First-principles data

molybdenum phosphide (Pnma); optB88-vdW; volume: 15.0 Å³/atom [observed: MoP (P-6m2): volume = 14.35 Å³/atom (diffraction)]
Mo<sub>5</sub>Nb<sub>2</sub>Ta (I4/mmm); DFT-r2SCAN; volume: 16.4 Å³/atom